Calculated properties

When Mn2NiAuBi2 (R3m) is calculated with PBE, the net magnetization is 1.50 μB per atom.

We ran r2SCAN on manganese telluride (Fm-3m) ((111) biaxial strain, ε = +1%) (remark: not the ground state) and found that its net magnetization is 2.40 μB per atom.

We ran PBE on Tl2Pb2CrO6 (thallium lead chromium oxide) (I4/mmm) (lattice parameters set to Tl2Pb2CuO6 values) and found that its net magnetization is 0.14 μB per atom.

We ran PBE on intermetallic TiNi15Al4 (P4/mmm) and found that its net magnetization is 0.13 μB per atom.

When intermetallic FeCoNi2 (R-3m) is calculated with PBE+D2, the net magnetization is 1.38 μB per atom.

We ran PBE on full-Heusler AlCo2Fe and found that its net magnetization is 1.25 μB per atom. In experiments on it, the saturation moment per atom is 1.35 μB (polycrystal, 4.2 K, SQUID magnetometry).

We ran PBE+U on FeV3O7 (iron vanadium oxide) (R-3) and found that its net magnetization is 0.09 μB per atom.

When MnZnS2 (manganese zinc sulfide) (Cm) ((001) biaxial strain, ε = +0.75%) is calculated with PBEsol, the net magnetization is 0.00 μB per atom.

We ran PBE on CoRhAl2 (P4/mmm) and found that its net magnetization is 0.07 μB per atom.

We ran vdW-DF2 on MnFePt3Ni3 (P-4m2) (on the lattice of MnFeCo3Ni3) and found that its net magnetization is 1.17 μB per atom.

We ran rSCAN on lanthanum ferrite (Pm-3m) (pressure: 3 GPa) and found that its net magnetization is 0.72 μB per atom. When LaFeO3 (orthorhombic perovskite, Pnma) at ambient pressure is measured, the saturation moment per atom is 0.0088 μB (single crystal, in a saturating field, weak ferromagnetic moment of canted antiferromagnet, bulk).

When LiLaVAs2 (lithium lanthanum vanadium arsenide) (Pmmm) ((100) biaxial strain, ε = +3.6%) is calculated with rSCAN, the net magnetization is 0.49 μB per atom.

We ran PW91 on bcc Fe (Im-3m) and found that its net magnetization is 2.17 μB per atom. When it is measured, the saturation moment per atom is 2.22 μB (from saturation magnetisation).

We ran PBEsol on NaCr2O4 (sodium chromium oxide) (Imma) (remark: not the ground state) and found that its net magnetization is 0.00 μB per atom.

When CoNiC2 (P4/mmm) is calculated with r2SCAN, the net magnetization is 0.29 μB per atom.

We ran PBE+U on Li2Ni3GaO6 (lithium nickel gallium oxide) (C2) and found that its net magnetization is 0.42 μB per atom.

We ran PBE on intermetallic NbMn (Cmmm) and found that its net magnetization is 0.35 μB per atom.

When CoNi2Al3 (P4/mmm) (+2% biaxial strain in the (001) plane) is calculated with LDA, the net magnetization is 0.04 μB per atom.

We ran PBE on Mn6SnP4 (manganese tin phosphide) (P-6m2) and found that its net magnetization is 0.72 μB per atom.

We ran PBEsol on Hf2WMoO8 (hafnium tungsten molybdenum oxide) (Cmmm) and found that its net magnetization is 0.16 μB per atom.

We ran PBE on BiRuO3 (bismuth ruthenium oxide) (R3m) (lattice parameters set to BiAlO3 values) (remark: doubtful) and found that its net magnetization is 0.07 μB per atom.

When Br3Cl3Cs2Mo (R3m) is calculated with PBE, the net magnetization is 0.22 μB per atom.

When rubidium tetrafluoromanganate(II) (I4/mmm) is calculated with PBEsol, the net magnetization is 0.00 μB per atom.

We ran PBEsol on Ta7Fe6 (R-3m) (+0.8% biaxial strain in the (0001) plane) and found that its net magnetization is 0.47 μB per atom.

When CuMnP (copper manganese phosphide) (P-62m) is calculated with PBE, the net magnetization is 0.61 μB per atom.

When CrNbSe4 (chromium niobium selenide) (Cmmm) is calculated with r2SCAN, the net magnetization is 0.47 μB per atom.

When LiNi2PbF9 (lithium nickel lead fluoride) (C2/c) is calculated with r2SCAN, the net magnetization is 0.22 μB per atom.

We ran PBE+U on Gd2RuSn2 (C2/m) and found that its net magnetization is 2.93 μB per atom.

We ran PBE on BaSrCr2O6 (Fm-3m) (remark: not the ground state) and found that its net magnetization is 0.40 μB per atom.

We ran PBEsol on intermetallic Fe7Co (Immm) ((001) biaxial strain, ε = +0.5%) and found that its net magnetization is 2.21 μB per atom.

We ran r2SCAN on intermetallic FeCo3 (P-6m2) and found that its net magnetization is 2.00 μB per atom.

When Ce2Cl2MnN2 (I4/mmm) (+1% axial strain in the [001] direction) is calculated with PBEsol (remark: doubtful), the net magnetization is 0.22 μB per atom.